DFT results

cubic FrCsTe (No. 216)
functional: r2SCAN+rVV10
theoretical density: 4.51 g/cc
decomposition energy (negative if stable): 34 meV atom⁻¹

rhombohedral KCrF6 (No. 148)
functional: r2SCAN+U
theoretical density: 3.09 g/cc
decomposition energy (negative if stable): -51 meV atom⁻¹

YMn2Ge2 (I4/mmm)
functional: r2SCAN
net magnetization: 0.00 T
magnitude of the spin polarization at the Fermi level: 0.0 %
energy gain of the FM state over the most stable alternative spin configuration: -54 meV per magnetic atom

triclinic CsTl4F5 (No. 2)
functional: r2SCAN
formation energy: -2.03 eV per atom

hexagonal CsScSn2S6 (No. 193)
functional: PBE
theoretical density: 3.20 g/cc
decomposition energy (negative if stable): -25 meV atom⁻¹
cohesive energy E_c: 3.93 eV per atom

defect chalcopyrite CdIn2Te4 (I-4)
functional: r2SCAN
theoretical density: 5.56 g/cc
decomposition energy (negative if stable): -18 meV atom⁻¹
cohesive energy E_c: 2.65 eV per atom
expt.: density = 5.88 g/cm³ (tetragonal)

orthorhombic YAsTe (No. 62)
functional: r2SCAN
shear modulus of elasticity: 46 GPa
Young's modulus of elasticity: 112 GPa

orthorhombic CH3B3O3 (No. 24)
functional: PBE
formation energy: -1.22 eV per atom

monoclinic TlPO2F2 (thallium difluorophosphate) (No. 11)
functional: rev-vdW-DF2
magnetization M: 0.00 μB per atom

monoclinic Ag2CO3 (silver(I) carbonate) (No. 6)
functional: r2SCAN
volume per atom: 13.0 Å^3/atom
expt.: Ag2CO3 (P21/m): volume = 12.57 Å³/atom (diffraction)

LaSbOSe2 (Pmn21)
functional: r2SCAN
volume per atom: 25.0 Å^3/atom

rhombohedral K2Ra2V3F12 (No. 166)
functional: r2SCAN+rVV10
formation energy: -3.44 eV per atom